Formula; Space group; System; Theory; Remark; Result; experiment
CdZn3S3Se; P3m1; -; DFT (LDA); -; mean atomic volume 20.8 Å³ per atom; -
Sc₆SiGe₂Se₃; C2/m; -; PET-OMat-S (machine-learned potential); -; K_0 73 GPa; -
LaRu2GeSi; I4mm; -; DFT (r2SCAN); -; "phonon-induced electrical resistivity parallel to the basal plane at 300 K 27.76 uOhm cm; phonon resistivity ρ_ph parallel to c at T = 300 K 10.78 uOhm cm; λ_e-ph 0.251; electronic mean free path at T = 300 K 9.746 nm"; -
Nb₅Cr; Cmmm; -; DFT (r2SCAN); -; mean atomic volume 17.0 Å³ per atom; -
Sr₂ZnGe₃; Cm; -; PET-OMat-S (machine-learned potential); without LO-TO splitting; ω_max(Γ) 202 1/cm; -
ordered Ga₀.₈Al₀.₂P₀.₄As₀.₆; R3m; (0001) plane strained biaxially by -1.5%; DFT (LDA); -; theoretical electronic band gap 0.91 eV; -
ordered Sn₀.₁₂₅Ge₀.₁₂₅Si₀.₇₅; Pm; -; DFT-PBEsol; -; "maximum zone-centre phonon frequency ω_max of the modelled cell 491.8 1/cm; GeSi₃–SnSi₃ mixing energy (Pmm2 endmembers as reference) 8.717 meV atom⁻¹"; -
GePtO₄; I4₁md; -; DFT (r2SCAN); -; heat of formation -1.22 eV per atom; -
AgTlS; P-6m2; -; RPA@r2SCAN; -; heat of formation -0.30 eV per atom; AgTlS (phase not stated): formation enthalpy -73.3 kJ/mol (298 K, EMF)
AgSn₂Te₃; Immm; -; hybrid DFT (HSE06); -; mean atomic volume 29.0 Å³ per atom; -
NiCu₂; I4/mmm; -; DFT (r2SCAN); -; "density of states within about 0.2 eV of the Fermi energy 0.596 states/eV per atom; avg. Fermi velocity v_F 4.969 10⁵ m/s"; -
LiSrBi; P6₃/mmc; -; mBJ; -; effective mass of electrons 0.39 m_0; -
CdZrO₃; Pnma; in the CaZrO₃ lattice; DFT-PBEsol; -; "lowest ω_opt(Γ) (< 0 if imaginary) -42.02 1/cm; average high-frequency dielectric constant 5.523; orientationally averaged refractive index in the long-wavelength limit 2.350"; -
ZnSiPAs; Cc; -; DFT-PBEsol; -; "harmonic mean of the directional hole effective masses 0.210 m_0; polycrystalline shear modulus in the Voigt-Reuss-Hill approximation 49.75 GPa; modulus of elasticity (Hill average) 124.5 GPa; Poisson's ratio (Hill) 0.252; longitudinal sound speed in the polycrystalline material 6.010 km s⁻¹; aggregate shear-wave velocity V_S 3.462 km s⁻¹"; -
TlAl₃P₄; P3m1; -; DFT (r2SCAN); without LO-TO splitting; ω_max(Γ) 457 1/cm; -
ordered Cd₀.₇₅Hg₀.₂₅S₀.₅Se₀.₅; R3m; (10-10) plane strained biaxially by +1%; r2SCANh; -; theoretical electronic band gap 1.08 eV; -
Nb₃SnS₇Se; P3m1; -; rVV10; -; lowest ω_opt(Γ) (< 0 if imaginary) -41.77 1/cm; -
LaAlO₃; Imma; -; BEEF-vdW; -; mean atomic volume 11.2 Å³ per atom; LaAlO3 (Pm-3m): volume 11.11 Å³/atom (diffraction)
TiIrRhIn; I-4m2; -; vdW-DF3-opt2; -; mean atomic volume 15.6 Å³ per atom; -
Mo₄Sn₃PbO₁₆; R3; -; hybrid DFT (HSE06); -; heat of formation -1.75 eV per atom; -
AgAuS2; C2/m; -; hybrid DFT (HSE06); doubtful: it includes the strain energy of another functional's geometry; heat of formation -0.06 eV per atom; -
ordered Hg₀.₂₅Mg₀.₇₅Te; Amm2; +2% [001] uniaxial strain; DFT (LDA); -; mean atomic volume 33.4 Å³ per atom; -
ZnSiN₂; R-3m; +1% [0001] uniaxial strain; DFT (r2SCAN); -; theoretical smallest direct gap 3.415 eV; -
CsHO; Cmc2₁; -; DFT-PBEsol; -; "lowest ω_opt(Γ) (< 0 if imaginary) 60.49 1/cm; average high-frequency dielectric constant 3.126; orientationally averaged refractive index in the long-wavelength limit 1.768"; -
CdIn₂PbO₆; R-3; -; hybrid DFT (HSE06); -; effective mass of electrons 0.19 m_0; -
Se₂Te; C2; -; HSE06+D3; without LO-TO splitting; ω_max(Γ) 239 1/cm; -
Ti₂CO; P4/mmm; -; hybrid DFT (HSE06); -; "density of states within about 0.2 eV of the Fermi energy 0.349 states/eV per atom; avg. Fermi velocity v_F 7.206 10⁵ m/s"; -
LiAg₂SbS₄; I-4; -; PET-OMat-S (machine-learned potential); -; mean atomic volume 23.8 Å³ per atom; -
WN; P63mc; -; DFT-PBEsol; -; mean atomic volume 11.5 Å³ per atom; WN (P-6m2): volume 10.23 Å³/atom (diffraction)
MgN6; Fddd; -; DFT-PBEsol; -; heat of formation 0.02 eV per atom; -
LaAuS₂; C2/m; -; r2SCAN+D4; -; effective mass of electrons 0.45 m_0; -
theta-MnN; -; -1.5% [110] uniaxial strain; EV93; -; "density of states within about 0.4 eV of the Fermi energy 0.361 states/eV per atom; largest atomic spin magnetic moment 3.355 Bohr magnetons"; unstrained MnN (θ, tetragonally distorted rocksalt, I4/mmm): ordered moment 3.3 μB (for Mn, 298 K, neutron powder diffraction)